Calculated properties

GFN1-xTB (tight binding) gives Ge11Si4C (Pm) a density of states within about 0.4 eV of the Fermi energy of 0.134 states/eV per atom. DFT-PBE predicts that a thin film exposing the (001) face of Ni (thickness ≈ 9 Å, Ru substituted for the outermost Ni) has a density of states within about 0.2 eV of the Fermi energy of 1.577 states/eV per atom, a spin polarisation of the electronic states near the Fermi level of -31.07 % and a highest spin moment of any atom of 0.523 μ_B. DFT-PBEsol predicts that C54 TiSi2 has a lattice constant a of 4.768 Å, a unit-cell edge length b of 8.192 Å and a unit cell dimension c of 8.508 Å. In experiments on it, a = 4.8, b = 8.268, c = 8.552 Å (diffraction, on the paper's own axes). PBE+D3(BJ) gives a (010)-oriented GaAl2P3 surface (Imm2) (17.4 Å slab) an ionization energy of 5.54 eV.